DFT results

PBEsol+D3 gives GaS (gallium sulfide) (R-3m, No. 166) (at 4 GPa) a computed minimum direct band gap of 1.652 eV. When GaS (3-layer polytype, R-3m) is measured, the band gap is 2.55 eV (film, room-temperature photoluminescence). rVV10+U+SOC gives Na3Ca3Sb2Bi (P-62m, No. 189) a computed minimum direct band gap of 0.395 eV. HSE06+D3(BJ) gives C6H2B2Cl2Se4 (P-1) a computed minimum direct band gap of 3.945 eV. DFT (LDA) predicts that C6F15P (R-3) (at 1.5 GPa) has a computed minimum direct band gap of 4.767 eV. DFT-HSE06 predicts that SrTa4O11 (strontium tantalum oxide) (P6322, No. 182) (at 16 GPa) has a computed minimum direct band gap of 5.498 eV. DFT-HSE06 gives ordered Mg0.125Cd0.875Te (I-42m, No. 121) a computed minimum direct band gap of 1.716 eV. DFT-r2SCAN predicts that NiPbH6 (nickel lead hydride) (R-3m, No. 166) has a computed minimum direct band gap of 2.701 eV. vdW-DF3-opt1 predicts that C4H10O (P1) (at 1.5 GPa) has a computed minimum direct band gap of 6.071 eV. DFT (LDA) gives Ca3ZnO4 (calcium zinc oxide) (Amm2, No. 38) a computed minimum direct band gap of 2.329 eV. DFT-HSE06 predicts that ordered SrCd0.5Zn0.5OS (P3m1, No. 156) (fixed Ba2CdZnO2S2 cell) has a computed minimum direct band gap of 2.905 eV. DFT-HSE06 gives ordered Mg0.8Zn0.2Te (R3m, No. 160) a computed minimum direct band gap of 2.583 eV. MVS predicts that Ca3SnO5 (calcium tin oxide) (I4/mcm, No. 140) has a computed minimum direct band gap of 2.216 eV. DFT-HSE06 predicts that Cs2HfF4Cl2 (C2/m, No. 12) has a computed minimum direct band gap of 6.963 eV. r²SCAN+rVV10 gives CdSnSeTe (P63mc, No. 186) a computed minimum direct band gap of 0.614 eV. PBEsol+D3 predicts that Sn2SeSO10 (C2, No. 5) (at 3 GPa) has a computed minimum direct band gap of 2.633 eV. HLE17 gives C10H8I2N2Pt (C2/c, No. 15) (at 0.5 GPa) a computed minimum direct band gap of 1.832 eV. PBE0-1/3 predicts that chalcopyrite AgInS2 ((001) biaxial strain, ε = +1.5%) has a computed minimum direct band gap of 2.777 eV. Experiment gives unstrained AgInS2 (chalcopyrite, I-42d) a band gap of 1.9 eV (direct, at unspecified low temperature, electroreflectance). PBEsol+D3(BJ) predicts that C6H18SSi2 (C2/c, No. 15) (at 4 GPa) has a computed minimum direct band gap of 5.058 eV. GW (G0W0 from r²SCAN) gives RbKN6 (I422) a computed minimum direct band gap of 7.439 eV. HLE17 gives Cd5HgS3Te3 (Cm) (-0.8% biaxial strain in the (001) plane) a computed minimum direct band gap of 0.984 eV. GLLB-SC gives ZnSnSSe (P63mc, No. 186) ((0001) biaxial strain, ε = +0.5%) a computed minimum direct band gap of 1.737 eV. DFT (LDA) gives CO2 (P6222, No. 180) a computed minimum direct band gap of 6.492 eV. DD-RSH-CAM gives Sn3HfO8 (tin hafnium oxide) (C222, No. 21) (fixed Sn3GeO8 cell) a computed minimum direct band gap of 6.711 eV. revPBE0 gives SrNbNO2 (I4/mcm) a computed minimum direct band gap of 2.099 eV and a relative energy E_rel (reference: Ima2 structure) of 79.43 meV per atom. As measured, SrNbNO2 (I4/mcm) has a band gap of 1.8 eV (perovskite, powder, UV-vis diffuse reflectance spectroscopy).